{"compound": "tetragonal intermetallic FeCuAl", "space_group": "P4/nmm, #129", "system": "spins up-up-down-down", "method": "r2SCAN meta-GGA", "remark": "doubtful", "energy difference E − E(ferromagnetic start) [meV per Fe atom]": 250.5}
{"compound": "orthorhombic intermetallic Co3NiIn12", "space_group": "Amm2, #38", "system": "at 6 GPa", "method": "SG4", "calculated bandgap [eV]": 0.0}
{"compound": "orthorhombic intermetallic NiPt", "space_group": "Pmma, #51", "system": "at 9 GPa", "method": "r2SCAN meta-GGA", "electronic DOS in a window of about ±0.2 eV centered on the Fermi energy [states/eV per atom]": 0.909, "average electron speed at the Fermi level [10⁵ m/s]": 3.590, "spin polarization ratio near the Fermi energy [%]": -61.53, "maximum site-projected spin moment [μ_B]": 0.910, "experiment": "Ni0.5Pt0.5 (alloy, Fm-3m) at ambient pressure: ordered moment = 0.28 μB (for Ni, magnetic diffuse neutron scattering)"}
{"compound": "half-Heusler BiNiNd", "method": "LDA+U", "electronic DOS in a window of about ±0.2 eV centered on the Fermi energy [states/eV per atom]": 2.598, "average electron speed at the Fermi level [10⁵ m/s]": 1.097, "spin polarization ratio near the Fermi energy [%]": 52.80, "maximum site-projected spin moment [μ_B]": 3.332}